First-principles data

We ran DFT (PBEsol) on orthorhombic ordered In0.5Ga0.5P0.5Sb0.5 [Pmm2, #25] ((010) in-plane biaxial strain of -0.8%) and found that its lowest optical phonon at the zone centre (negative if imaginary) is 44.77 cm⁻¹.
We ran DFT (PBEsol) on MnFe2Pd3Ni6 [Pm] (-0.75% uniaxial strain along [001]) and found that its volume is 11.9 Å³ per atom.
When cubic K2ReBr6 ((111) in-plane biaxial strain of +2%) is calculated with revTPSS (remark: not the ground state), the largest spin moment on one atom is 2.370 μB.
We ran vdW-DF-cx on normal spinel MnGa2O4 and found that its net moment is 0.00 μB per atom.
We ran SevenNet-0 (machine-learned potential) on Pt5Ge2Si3 [P4/mmm] (remark: doubtful: it relaxed to a cell whose proportions differ from the given one's by over 8%) and found that its volume is 15.6 Å³ per atom.
When rhombohedral SbGaSeTe2 [R3m, #160] is calculated with PBE+D3(BJ), the volume is 27.0 Å³ per atom.
When hexagonal Nb2MoN3 [P-6m2, #187] is calculated with DFT-LDA, the theoretical band gap is 0.00 eV.
When tetragonal ordered InP0.2As0.8 [I-4m2, #119] ((001) in-plane biaxial strain of +4.5%) is calculated with HSE06 hybrid DFT (remark: doubtful: the step to a band edge, which was taken from another method's bands, may not hold here), the theoretical band gap is 0.00 eV.
We ran r2SCAN meta-GGA on hexagonal Zr6AlSb [P-6m2, #187] (under 7.5 GPa) and found that its volume is 20.3 Å³ per atom.
We ran RPBE on face-centered cubic Co and found that its density of states within about 0.2 eV of the Fermi level is 1.176 states/eV per atom, its mean Fermi velocity is 3.826 10⁵ m/s, its spin polarisation near the Fermi level is -76.12 % and its largest spin moment on one atom is 1.686 μB. In experiments on Co (cubic close-packed (fcc), nanocrystalline, Fm-3m), the ordered moment is 1.8 μB (film, 21.6 nm, for Co, 300 K, SQUID magnetometry).
We ran r2SCAN meta-GGA on monoclinic IrCo3Si4 [Pm, #6] (remark: doubtful: it includes the strain energy of another functional's geometry) and found that its energy of formation is -0.50 eV per atom.
We ran PBE+U on monoclinic CoTeO4 [P21/c, #14] and found that its lattice constant a is 5.645 Å, its lattice constant b is 4.737 Å, its lattice constant c is 5.647 Å and its β of the conventional cell is 112.9 °. When it is measured, a = 5.564, c = 5.542 Å (dirutile-type monoclinic, single crystal, 298 K, P21/c setting, single-crystal X-ray diffraction, on the paper's own axes).
When cubic K2SnCl6 [Fm-3m, #225] (+2.4% strain applied along the [110] axis) is calculated with HSE06 hybrid DFT, the theoretical band gap is 3.61 eV.
We ran SevenNet-l3i5 (machine-learned potential) on tetragonal Ba2TiCrO6 [P4/mmm, #123] and found that its lowest optical phonon at the zone centre (negative if imaginary) is -194.1 cm⁻¹.
We ran DFT-LDA on orthorhombic NbZr3O8 [Pmm2, #25] and found that its density is 6.442 g/cm³, its mean distance to the nearest neighbour is 2.060 Å, its lattice constant a is 3.552 Å, its lattice constant b is 7.095 Å, its lattice constant c is 5.058 Å and its mean distance from the Nb site to its 8 nearest neighbours is 2.160 Å.
When ScAl3O6 [R3] (on the lattice of GaAl3O6) is calculated with HSE06 hybrid DFT, the theoretical band gap is 7.40 eV.
When monoclinic Sc5AlN6 [C2/m, #12] is calculated with DFT (PBE) (remark: doubtful: the gap is so narrow that the bands may be inverted), the mean electron mass is 0.25 electron masses.
We ran DFT (PBEsol) on orthorhombic VNbO4 [Cmmm, #65] (-2% strain applied along the [100] axis) and found that its longest distance from Nb to its first shell of neighbours is 2.008 Å and its mean transverse strain is 0.455 %.
When hexagonal NiFe [P-6m2, #187] is calculated with DFT (PBEsol), the net moment is 1.54 μB per atom. Experimentally, NiFe (alloy, Fm-3m) has a saturation moment per atom of 1.64 μB (magnetic induction).
We ran PET-OMat-S (machine-learned potential) on trigonal In3Ga2AlN6 [P3m1, #156] and found that its elastic constant C44 is 60.79 GPa.
We ran PBE+D3(BJ) on Li2CuS2 [P-4m2] (P-4m2 order with 100% unlike pairs) and found that its density of states within about 0.4 eV of the Fermi level is 0.606 states/eV per atom.
When hexagonal Rb5AgTe3 [P-62m, #189] (under 2 GPa) is calculated with HSE06@PBE, the theoretical band gap is 1.75 eV.
When monoclinic Hf4CN3 [C2/m, #12] (initial symmetry C2/m, configuration 2) is calculated with DFT (PBE) (remark: doubtful: it includes the strain energy of another functional's geometry), the energy relative to the C2/m (form 1) structure is -5.55 meV/atom.
We ran SevenNet-0 (machine-learned potential) on rhombohedral ZnSnN2 [R3m, #160] (under biaxial strain of +2.25% in the (11-20) plane, other dimensions fixed) and found that its energy relative to the unstrained cell is 12.74 meV/atom and its mean in-plane stress, positive in tension is 6.085 GPa.
We ran DFT-LDA on monoclinic MnZnSb2O7 [C2, #5] and found that its net moment is 0.45 μB per atom.
We ran PBE+D3 on cubic LaAs [F-43m, #216] and found that its theoretical band gap is 1.38 eV.
When ZrFe2C [Fm-3m] is calculated with r2SCAN meta-GGA (remark: doubtful: it includes the strain energy of another functional's geometry), the energy of formation is 1.02 eV per atom.
We ran DFT (PBEsol) on NbPF [Cmmm] (-3.6% uniaxial strain along [010], other dimensions held) and found that its theoretical band gap is 0.00 eV.
We ran DFT-LDA on tetragonal Sc2AlN3 [I-4m2, #119] and found that its elastic constant C13 is 147.2 GPa, its elastic constant C33 is 216.3 GPa and its elastic constant C44 is 71.82 GPa.
We ran DFT (PBEsol) on monoclinic ordered Sn0.75Ge0.25O2 [C2/m, #12] ((001) in-plane biaxial strain of +3%) and found that its volume is 11.7 Å³ per atom.
When Ge2As2Te5 [P-3m1] (+2.4% biaxial strain in the (0001) plane, other dimensions held) is calculated with HSE03, the theoretical smallest direct gap is 0.599 eV.
We ran GW (G0W0 from PBE) on Al2PAs [P3m1] (-1% uniaxial strain along [0001]) and found that its theoretical band gap is 2.39 eV.